Computed values

crystal  space group  system  functional  remark  result  measured
Sc3YIn2Ga3N9  P31m  -2% uniaxial strain along [1-100]  DFT-PBEsol  -  mean transverse strain ε_trans 0.635 %  -
ordered Sn0.5Ge0.5O2  Pnc2, orthorhombic  -  DFT-PBE  -  computed minimum direct band gap 1.458 eV  -
TiVCl6  P-31m, trigonal  +1.6% uniaxial strain along [0001]  PBE+D3(BJ)  -  density of electronic states g(E) within roughly 0.2 eV on either side of the Fermi level 0.620 states/eV per atom; degree of spin polarisation around EF 66.00 %; maximum spin magnetic moment on a single atom 1.901 Bohr magnetons; longitudinal stress in uniaxial tension (+) or compression (−) 1.078 GPa  -
Gd2Au2GaP  P-6m2, hexagonal  at 2 GPa  DFT-PBEsol  -  computed band gap Eg 0.00 eV  -
Mg2AsBr  R3m  -  PET-OMat-S (machine-learned potential)  -  wavenumber of the lowest-lying optical phonon at the Brillouin zone centre (negative if imaginary) 41.50 cm⁻¹  -
α-FeSO4  -  +1.2% uniaxial strain along [100]  DFT-PBE  -  atomic volume 12.1 A^3/atom  unstrained FeSO4 (Pnma): volume = 11.81 Å³/atom (293 K, diffraction)
Cu6TaVSe8  P-4m2, tetragonal  +1% biaxial strain in the (001) plane  DFT-PBEsol  -  a-axis lattice constant 7.940 Å; c 5.537 Å; crystallographic density Dx 5.923 g/cm³; average nearest-neighbour interatomic distance 2.392 Å; d_min(Cu–first shell) 2.387 Å; longest Cu–neighbour distance in the first coordination sphere 2.441 Å  -
CoNi3GeSi3  Pm  at 1.5 GPa  MACE-MPA-0 (machine-learned potential)  -  atomic volume 12.2 A^3/atom  -
fcc Cu  -  -  DFT-PBEsol  -  density of electronic states g(E) within roughly 0.2 eV on either side of the Fermi level 0.299 states/eV per atom; ⟨vF⟩ 10.85 10⁵ m/s; Hill shear modulus 60.86 GPa; isotropic Young's modulus in the Voigt–Reuss–Hill (VRH) scheme 162.0 GPa; second-order elastic constant C11 201.4 GPa; second-order elastic constant C12 139.1 GPa  shear modulus = 45.5 GPa (polycrystal, 291 K, worked, oscillation method), Young's modulus = 120 GPa (hard drawn), C11 = 168.4 GPa (single crystal, 300 K, adiabatic), C12 = 121.4 GPa (single crystal, 300 K)
AgGaOSe  R3m  -  DFT-PBE  doubtful: it includes the strain energy of another functional's geometry  heat of formation -0.43 eV/atom  -
InB5N6  P-62m, hexagonal  at 2 GPa  r²SCAN+D3(BJ)  -  atomic volume 9.8 A^3/atom  -
Zn4GeSi3N8  P-4, tetragonal  +1.6% biaxial strain in the (110) plane, other dimensions held  DFT (LDA)  -  computed minimum direct band gap 2.945 eV  -
TaWMo2Si8  I-4m2, tetragonal  -  DFT-r2SCAN  doubtful: the average over energy may be far from the value at the Fermi level itself, and can even change the other way  density of electronic states g(E) within roughly 0.4 eV on either side of the Fermi level 0.226 states/eV per atom  -
InGa2P3  P3m1, trigonal  -  DFT-r2SCAN  -  atomic volume 22.0 A^3/atom  -
pyrochlore Cd2Ru2O7  -  -  SevenNet-l3i5 (machine-learned potential)  -  wavenumber of the lowest-lying optical phonon at the Brillouin zone centre (negative if imaginary) 55.39 cm⁻¹  -
Na4RuPtSb4  C2/m, monoclinic  +1.5% uniaxial strain along [010]  DFT-PBE  -  atomic volume 26.0 A^3/atom  -
Pt3NiGe2Si2  Pm, monoclinic  -  DFT-PBE  -  density of electronic states g(E) within roughly 0.2 eV on either side of the Fermi level 0.275 states/eV per atom  -
In2Te3  -  two-dimensional (2D) nanosheet  PBEsol+D3  -  IP 4.89 eV  -
Zr3Nb2O10  C2/m  -2.4% uniaxial strain along [100]  DFT-PBEsol  -  a-axis lattice constant 11.50 Å; b 3.596 Å; c 8.703 Å; crystallographic density Dx 6.541 g/cm³; average nearest-neighbour interatomic distance 2.137 Å; d_min(O–first shell) 2.115 Å  -
ZnSiN2  P-6m2, hexagonal  -  PBE+D3  doubtful: it includes the strain energy of another functional's geometry  heat of formation 0.44 eV/atom  -
SrCaRu2O6  Imm2  +1.5% uniaxial strain along [100]  DFT-PBEsol  -  magnetic moment 0.36 μ_B/atom  -
Ga6P5As  P3m1, trigonal  -  vdW-DF-C09  -  heat of formation -0.35 eV/atom  -
ZrSiSe4  Cmmm, orthorhombic  -  DFT (LDA)  -  atomic volume 22.6 A^3/atom  -
Ga4P3N  Cm, monoclinic  +1.2% biaxial strain in the (010) plane  GFN1-xTB (tight binding)  -  atomic volume 20.6 A^3/atom  -
LiAlTi2O6  Pmm2, orthorhombic  at 3 GPa  DFT-PBE  -  atomic volume 12.0 A^3/atom  -
HfZrN2  P-6m2  -  DFT-PBEsol  -  density of electronic states g(E) within roughly 0.2 eV on either side of the Fermi level 0.257 states/eV per atom  -
ordered HgSe0.5Te0.5  P-4m2, tetragonal  on the lattice of Cd2SeTe  DFT-PBE  -  average nearest-neighbour interatomic distance 2.750 Å; ⟨dNN⟩ (Hg site, 4-fold coordination) 2.778 Å  -
GeSiC2  P3m1  -  DFT-PBEsol  -  atomic volume 11.1 A^3/atom  -
Cd2ZnTe3  I-4m2, tetragonal  -2% biaxial strain in the (001) plane  DFT-PBE  -  out-of-plane strain normal to (001) 2.382 %  -
ordered Cd0.25Zn0.75O  P-43m, cubic  -  DFT-PBEsol  -  K0 133 GPa  -
TiCoGe  P-62m, hexagonal  -1.2% biaxial strain in the (11-20) plane  DFT-PBE  -  magnetic moment 0.11 μ_B/atom  -
ordered MoS0.5Se1.5  -  two-dimensional (2D) nanosheet, +1% uniaxial strain along a shortest lattice vector  DFT-PBE  -  computed minimum direct band gap 1.442 eV  -